Calculated properties

r²SCAN predicts that Mo$_{4}$AlGeC$_{2}$ (P-6m2) has an atomic volume of 13.3 Å^3/atom.
MACE-MPA-0 (machine-learned potential) gives Nb$_{8}$Ru$_{3}$Cu$_{5}$ (P4mm) an atomic volume of 15.6 Å^3/atom.
LDA gives defect chalcopyrite CdAl$_{2}$Se$_{4}$ an atomic volume of 24.5 Å^3/atom. Experiment gives CdAl2Se4 (I-4) a volume of 25.20 Å³/atom (diffraction).
HISS predicts that IrCo$_{4}$Ag (P3m1) has an atomic volume of 13.7 Å^3/atom.
PET-OMat-S (machine-learned potential) predicts that InGa$_{3}$As$_{2}$Bi$_{2}$ (Pmm2) has an atomic volume of 30.0 Å^3/atom.
HSE06 predicts that Cu$_{2}$AlGaTe$_{4}$ (Pc) has an atomic volume of 27.7 Å^3/atom.
r2SCAN+rVV10 gives SnPbCd$_{2}$Br$_{4}$I$_{4}$ (P-1) ((100) plane strained biaxially by +2.25%) an atomic volume of 36.6 Å^3/atom.
PBEsol predicts that Zr3InN2 (P63/mmc) (at 16 GPa) has an atomic volume of 14.1 Å^3/atom.
LDA gives Rb$_{2}$TaBr$_{6}$ (Fm-3m) an atomic volume of 29.2 Å^3/atom.
MS-PBEl gives HfPd2In (P4/mmm) (+0.75% uniaxial strain along [100]) an atomic volume of 18.0 Å^3/atom.
r²SCAN predicts that Ir$_{3}$NiCu$_{2}$ (P4mm) has an atomic volume of 12.8 Å^3/atom.
MACE-MPA-0 (machine-learned potential) predicts that TaMoNi12Ga2 (I4/mmm) has an atomic volume of 11.7 Å^3/atom.
r²SCAN gives Ba$_{2}$AgPd$_{3}$Al$_{4}$ (P-4m2) an atomic volume of 22.0 Å^3/atom.
r²SCAN predicts that Nb$_{2}$AlN (P6$_{3}$/mmc) has an atomic volume of 13.9 Å^3/atom.
r²SCAN predicts that CsK$_{2}$TlCl$_{4}$ (P2/m) has an atomic volume of 34.4 Å^3/atom.
PBEsol predicts that wurtzstannite Cu$_{2}$HgGeS$_{4}$ has an atomic volume of 19.6 Å^3/atom. Experiment gives Cu2HgGeS4 (I-42m) a volume of 19.84 Å³/atom (diffraction).